First-principles data

| compound | symmetry | measured | method | result |
|---|---|---|---|---|
| Na4PbO4 | P-1 | - | HSE06 | computed minimum direct energy gap 2.82 eV |
| Sr2CaP2 | Cmc21 | - | HSE06 | computed minimum direct energy gap 2.10 eV |
| K5AsS4Br2 | Amm2 | - | HSE06 | computed minimum direct energy gap 3.38 eV |
| γ-GeTe | Pnma | - | HSE06 | computed minimum direct energy gap 0.60 eV |
| Rb2Te3 | Pnma | - | HSE06 | computed minimum direct energy gap 1.62 eV |
| SnF4 | I4/mmm | - | HSE06 | computed minimum direct energy gap 5.62 eV |
| Ca6SnO8 | Fm-3m | - | r2SCANh | computed minimum direct energy gap 4.76 eV; computed band gap with SOC 4.75 eV; calculated density 3.77 g/cc; E_hull (compound itself excluded from the hull) 13 meV per atom |
| YInN2 | Pmma | - | HSE06 | computed minimum direct energy gap 1.46 eV; computed band gap with SOC 1.35 eV |
| AgZnGaTe3 | C2221 | - | HSE06 | computed minimum direct energy gap 1.37 eV; calculated density 5.73 g/cc; E_hull (compound itself excluded from the hull) 9 meV per atom |
| β-CdIn2Se4 | I-4 | smallest direct gap = 1.49 eV (β, absorption edge), density = 5.54 g/cm³ (β) | HSE06+D3 | computed minimum direct energy gap 1.88 eV; calculated density 5.67 g/cc; E_hull (compound itself excluded from the hull) -30 meV per atom |
| Mg4TeSe3 | R3m | - | r²SCAN | computed minimum direct energy gap 2.21 eV |
| Ga2TeSe2 | I41md | - | r2SCANh | computed minimum direct energy gap 2.76 eV; computed band gap with SOC 2.51 eV; calculated density 4.87 g/cc; E_hull (compound itself excluded from the hull) -19 meV per atom |
| wurtzstannite Cu2HgGeS4 | - | band gap = 1.6 eV (high-temperature orthorhombic), density = 5.5185 g/cm³ (high-temperature orthorhombic, calculated from X-ray cell) | HSE06 | computed minimum direct energy gap 1.23 eV; calculated density 5.43 g/cc; E_hull (compound itself excluded from the hull) -20 meV per atom |
| SbSiTe3 | R-3 | band gap = 0.6 eV (powder, optical absorption edge) | HSE06 | computed minimum direct energy gap 0.98 eV; computed band gap with SOC 0.71 eV |
| Hg2BeTe3 | Cc | - | HSE06 | computed minimum direct energy gap 1.13 eV; calculated density 7.27 g/cc; E_hull (compound itself excluded from the hull) 27 meV per atom |
| Rb2Zn5As4 | Cmcm | - | r²SCAN | computed minimum direct energy gap 1.02 eV |
| Ca2HfO4 | P42/ncm | - | HSE06 | computed minimum direct energy gap 5.39 eV |
| HgGa4Sb4Te | R3m | - | HSEsol | computed minimum direct energy gap 0.60 eV; computed band gap with SOC 0.32 eV; calculated density 6.24 g/cc; E_hull (compound itself excluded from the hull) 6 meV per atom |
| Ca4TiN4 | P-1 | - | HSE06+D3 | computed minimum direct energy gap 2.78 eV; calculated density 3.26 g/cc; E_hull (compound itself excluded from the hull) -53 meV per atom |
| Sc2MoO6 | P321 | - | HSE06 | computed minimum direct energy gap 3.78 eV |
| Pb2YSbO6 | C2/c | - | HSE06 | computed minimum direct energy gap 3.92 eV |
| CaTiN2 | R-3m | - | r²SCAN | computed minimum direct energy gap 1.33 eV |
| BaW2O6 | C2/m | - | HSE06 | computed minimum direct energy gap 2.60 eV; computed band gap with SOC 2.48 eV; calculated density 7.35 g/cc; E_hull (compound itself excluded from the hull) 56 meV per atom |
| TlLaSe2 | R-3m | - | HSE06 | computed minimum direct energy gap 2.72 eV |
| Ba2YBiO6 | C2/m | - | HSE06 | computed minimum direct energy gap 3.93 eV; calculated density 7.07 g/cc; E_hull (compound itself excluded from the hull) -80 meV per atom |
| PX-phase PbTiO3 | - | - | HSE06 | computed minimum direct energy gap 3.45 eV |
| BaIn2As2 | P2/m | - | HSE06 | computed minimum direct energy gap 0.63 eV |
| PbLu2Se4 | Pnma | density = 7.8206 g/cm³ (orthorhombic, calculated from X-ray cell) | HSE06 | computed minimum direct energy gap 2.60 eV; computed band gap with SOC 2.03 eV; calculated density 7.68 g/cc; E_hull (compound itself excluded from the hull) 13 meV per atom |
| Ag2HgGeSe2S2 | C2 | - | HSE06 | computed minimum direct energy gap 1.08 eV |
| NaSb | P21/c | band gap = 0.8 eV (monoclinic, approximate), density = 4.03 g/cm³ (monoclinic, calculated from crystal structure) | HSE06 | computed minimum direct energy gap 1.10 eV; calculated density 4.03 g/cc; E_hull (compound itself excluded from the hull) -31 meV per atom |
| RhTe6I3 | R-3c | - | HSE06+D3 | computed minimum direct energy gap 1.40 eV; calculated density 6.56 g/cc; E_hull (compound itself excluded from the hull) -13 meV per atom |
| Be2SnSiP4 | I-4 | - | HSE06 | computed minimum direct energy gap 1.89 eV; calculated density 3.31 g/cc; E_hull (compound itself excluded from the hull) 23 meV per atom |